Simulation summary

| compound | space group | system | theory | theoretical bandgap [eV] | observed |
|---|---|---|---|---|---|
| cubic FeBaO3 | - | ε_biax = +1% in the (001) plane | HSE06 | 0.00 | - |
| InS | - | sheet, +3.2% uniaxial strain in its plane, at right angles to a shortest lattice vector | PBE | 1.73 | - |
| Pt2Pd3Ge2Sn3 | P3m1 | - | PBEsol | 0.00 | - |
| MgSrH4 | P4/mmm | - | PBE | 0.00 | - |
| zinc-blende magnesium selenide | F-43m | - | HSE06@PBE | 3.44 | band gap = 4.0 eV (zincblende) |
| rhombohedral chromic iodide | - | - | optB86b-vdW | 0.96 | CrI3 (R-3): optical gap = 1.5 eV (film, 1 layer, differential reflectance) |
| rhodochrosite (MnCO3) | R-3c | - | PBEsol | 2.12 | - |
| ReSr3H7 | P63/mmc | +3% [0001] uniaxial strain | HSE06@PBE | 1.63 | - |